Simulation summary

## rocksalt AgBr
PBEsol results
density: 6.831 g/cm^3
mean nearest-neighbour (NN) spacing: 2.837 Å
lattice parameter along the a axis: 5.673 Å
average distance d$_{avg}$ from Ag to the 6 nearest atoms: 2.837 Å
measured: density = 6.473 g/cm³ (bromyrite, 298 K), a = 5.77 Å (sodium chloride structure, 298 K)

## LaCePt$_8$ (P4/mmm, no. 123), m/n superlattice, m = 1, n = 1
PBEsol results
volume per atom: 18.3 Å^3/atom

## Yb$_2$Eu$_2$Bi$_2$O (I4/mmm, no. 139), m/n superlattice, m = 1, n = 1
r2SCAN results
remark: doubtful: it includes the strain energy of another functional's geometry
E$_f$: -1.90 eV/atom

## Ag$_2$ScAlO$_4$ (P2/c, no. 13), m/n superlattice, m = 2, n = 2
MACE-MPA-0 (machine-learned potential) results
E$_f$: -2.22 eV/atom

## ZrTa$_3$AlSn (Aem2, no. 39), m/n superlattice, m = 1, n = 1
r2SCAN results
DOS near E$_F$ (about ±0.4 eV): 0.596 states/eV per atom

## Ba2La2Cu2Se3S3 (Pm), 1 + 1 superlattice
HSE06 results
mean nearest-neighbour distance of S: 2.554 Å
mean nearest-neighbour distance of Se: 2.665 Å

## Mo₂RuPtSi₂ (Pmc2₁), superlattice period 1 + 1
HSE06 results
DOS near E$_F$ (about ±0.4 eV): 0.501 states/eV per atom

## ceria (CeO2) (Fm-3m)
HSE06 results
E$_f$: -3.69 eV/atom
measured: formation enthalpy = -1088.7 kJ/mol (cerianite, 298.15 K)

## MnCu$_4$ZnIn$_2$ (P4/mmm, no. 123)
HISS results
computed band gap: 0.00 eV

## LiNbRuPb (F-43m)
RPA@r2SCAN results
E$_f$: -0.17 eV/atom

## NiPdSi (P4/nmm, no. 129)
mBEEF results
remark: doubtful: it includes the strain energy of another functional's geometry
E$_f$: -0.68 eV/atom

## Fr2ZnCdAs2 (P-6m2), 2 + 2 superlattice
r2SCAN results
elastic tensor component C$_{44}$: 11.63 GPa
Poisson's ratio (Hill): 0.258
longitudinal sound velocity v$_l$ (polycrystalline): 2.885 km/s
polycrystalline shear wave velocity: 1.647 km/s
Debye temperature from elastic constants: 167.7 K

## Mg$_2$ZnAl$_2$ (P2/m, no. 10)
r2SCAN results
volume per atom: 18.3 Å^3/atom

## Cs$_2$PdBiSb (Amm2, no. 38), m/n superlattice, m = 1, n = 1
HSE06 results
E$_f$: -0.57 eV/atom

## Mn$_4$FeCoNi$_2$ (Pmmm, no. 47), m/n superlattice, m = 1, n = 1
rev-vdW-DF2 results
remark: doubtful
DOS near E$_F$ (about ±0.4 eV): 1.426 states/eV per atom
spin polarization around the Fermi energy: 22.88 %
largest local spin magnetic moment μ$_{spin}$: 1.081 μ_B

## InAg$_3$Sb (Pmmn, no. 59)
PBEsol results
DOS near E$_F$ (about ±0.4 eV): 0.314 states/eV per atom

## tiemannite (HgSe)
SCAN results
volume per atom: 29.1 Å^3/atom
measured: volume = 28.15 Å³/atom (diffraction)

## YScN2 (P4/mmm), 1 + 1 superlattice
r2SCAN results
remark: doubtful
electron effective mass m*: 0.23 m0

## Pt$_2$Ag (P-3m1, no. 164)
r2SCAN results
DOS near E$_F$ (about ±0.4 eV): 0.919 states/eV per atom
Voigt–Reuss–Hill shear modulus: 59.32 GPa
aggregate Young's modulus Y (VRH): 162.5 GPa
elastic tensor component C$_{11}$: 347.9 GPa
elastic tensor component C$_{12}$: 159.3 GPa
elastic tensor component C$_{13}$: 145.2 GPa

## TaN (P-62m)
SCAN+rVV10 results
remark: doubtful: it includes the strain energy of another functional's geometry
E$_f$: -1.35 eV/atom
measured: TaN (phase not stated): formation enthalpy = -250.8 kJ/mol (298.15 K)

## TaMo$_3$ (P4/mmm, no. 123)
r2SCAN results
computed band gap: 0.00 eV

## ordered Hf$_{0.5}$Zr$_{0.5}$CuSn$_{0.5}$Si$_{0.5}$P (Pmm2, no. 25), m/n superlattice, m = 1, n = 1
PBEsol results
DOS near E$_F$ (about ±0.4 eV): 0.189 states/eV per atom

## LaYCo2Bi4 (P4/nmm), 2 + 2 superlattice
PBEsol results
density: 10.20 g/cm^3
mean nearest-neighbour (NN) spacing: 2.891 Å
lattice parameter along the a axis: 4.494 Å
unit cell dimension c: 19.05 Å
average distance d$_{avg}$ from La to the 13 nearest atoms: 3.351 Å
average distance d$_{avg}$ from Y to the 13 nearest atoms: 3.244 Å

## T-YTaO$_4$ (I4$_1$/a, no. 88)
mBEEF results
electron effective mass m*: 2.03 m0